We ran PBEsol on Ga5N2PSb2 (R3m) (at a pressure of 7.5 GPa) and found that its calculated band-gap energy is 0.0 eV. When BaSrIn4O8 (Pm) is calculated with DD-RSH-CAM, the calculated band-gap energy is 4.7 eV. We ran HSE06 on C4H14F2CoN2O6 (P2_1/c) and found that its calculated band-gap energy is 5.2 eV. We ran HSE06 on Rb2NbVS4 (P-6m2) and found that its calculated band-gap energy is 0.3 eV. When LaCoH6 (R-3m) is calculated with r2SCANh, the calculated band-gap energy is 3.2 eV. We ran PBEsol+DMFT on LiMgLa2Ru2Si4 (C222) and found that its calculated band-gap energy is 0.0 eV. When ScVFe2C (P4/mmm) is calculated with OFR2, the calculated band-gap energy is 0.0 eV. As measured, InTe (I4/mcm) has a band gap of 0.22 eV (polycrystal, optical absorption). We ran SCAN on tetragonal InTe and found that its calculated band-gap energy is 0.2 eV. We ran HSE06 on Na2MoOCl5 (I4mm) and found that its calculated band-gap energy is 2.7 eV. We ran HSE06 on Ag3BiGa2Se6 (I-4) (same cell size and shape as Ag3InGa2Se6) and found that its calculated band-gap energy is 1.7 eV. We ran GW (G₀W₀@HSE06) on NaHg2GaS4 (P1) and found that its calculated band-gap energy is 1.9 eV. We ran HSE06 on Pb3Sb2O8 (C2/m) and found that its calculated band-gap energy is 3.0 eV. When Cs3Na3Sb2 (P3m1) (same cell size and shape as Cs3Na3Bi2) is calculated with PBEsol+D3(BJ) (remark: doubtful: the gap is so narrow that the bands may be crossed or inverted), the calculated band-gap energy is 0.1 eV. When Sr2Pt3AuSn4 (P-4m2) is calculated with SCAN, the calculated band-gap energy is 0.0 eV. When PbZn3Se3Te (Pmm2) (same cell size and shape as PbCd3Se3Te) is calculated with r2SCANh, the calculated band-gap energy is 1.9 eV. When BaSr2Ag4 (Immm) is calculated with r2SCAN, the calculated band-gap energy is 0.0 eV. We ran B1WC on C2H5O3Re (P2_1/c) and found that its calculated band-gap energy is 5.1 eV. We ran r2SCAN on SrBaBi (I4/mmm) (same cell size and shape as SrBaSb) and found that its calculated band-gap energy is 0.0 eV. When HfTiZr4In4 (P4/m) is calculated with r2SCAN, the calculated band-gap energy is 0.0 eV. We ran PBEsol+DMFT on NiPbH6 (R-3m) and found that its calculated band-gap energy is 2.3 eV. We ran PBEsol+DMFT on TiCoIrAl (P4_222) and found that its calculated band-gap energy is 0.0 eV. When BaTa4C6 (P4/mmm) (+2% uniaxial strain parallel to [110]) is calculated with HSE06, the calculated band-gap energy is 0.0 eV. When AuAlSiSe4 (I-4) is calculated with r2SCAN, the calculated band-gap energy is 1.7 eV. We ran HSE06 on Zr2CoNiSi2 (C2/m) (+0.75% uniaxial strain along [100]) and found that its calculated band-gap energy is 0.0 eV.